{"formula": "V8Ga4BC3", "sg": "R3m", "xc": "LDA", "density of states N(E) averaged over approximately EF ± 0.4 eV [states/eV per atom]": 0.532}
{"formula": "CrPO5", "sg": "Cc, monoclinic", "case": "substitutional Mo on the Cr site (Mo_{Cr}), substitution level 1/4", "xc": "GGA-PBEsol", "M_tot per cell [μ_B]": 4, "max. atomic spin moment ms [μ_B]": 1.313}
{"formula": "B-Ta2O5", "xc": "r²SCAN", "a [Å]": 12.85, "length of lattice vector b [Å]": 4.873, "length of lattice vector c [Å]": 5.542, "experiment": "a = 12.785, b = 4.854, c = 5.528 Å (X-ray powder diffraction, on the paper's own axes)"}
{"formula": "SrCa2Te3(11-20)", "sg": "P-3m1, trigonal", "case": "13.6 Å thick layer", "xc": "HSE06", "theoretical smallest direct gap [eV]": 2.357}
{"formula": "Pt3AgCu8", "case": "slab model of the (001) surface, ~13 Å thick ({111} of the parent cubic lattice), outermost Cu replaced by Co", "xc": "r²SCAN", "remark": "doubtful", "spin polarization near the Fermi level [%]": -26.56}
{"formula": "Ta7Nb7V7C12P2", "sg": "R3", "case": "far pair", "xc": "r²SCAN", "remark": "doubtful: the reference from which the result counts may be unsound", "pair association energy (negative favors association) [eV]": -0.674}
{"formula": "CaNbPd6", "sg": "P4/mmm, tetragonal", "case": "substitutional La on the Ca site (La_{Ca}), substitution level 1/4", "xc": "GGA-PBEsol", "density of states N(E) averaged over approximately EF ± 0.4 eV [states/eV per atom]": 0.310}
{"formula": "2H delafossite CuAlO2", "case": "substitutional Te on the Cu site (Te_{Cu}), substitution level 1/8", "xc": "GGA-PBEsol", "ΔE_sub [eV]": 0.5}